First-principles data

MoP in P63/mmc, +1% equibiaxial strain in (0001) | TPSS | calculated band gap 0.00 eV [observed: unstrained MoP (P-6m2): band gap = 0 eV (a metal, no gap)]
Nb4Cr2IrRh in P4/mmm | WC | calculated band gap 0.00 eV
Br6CrCs2 in Fm-3m | PBEsol+DMFT | calculated band gap 0.00 eV
ordered Sn0.1Ge0.1Si0.8 in Imm2, ε_[001] = +2%, uniaxial | r2SCAN | calculated band gap 0.43 eV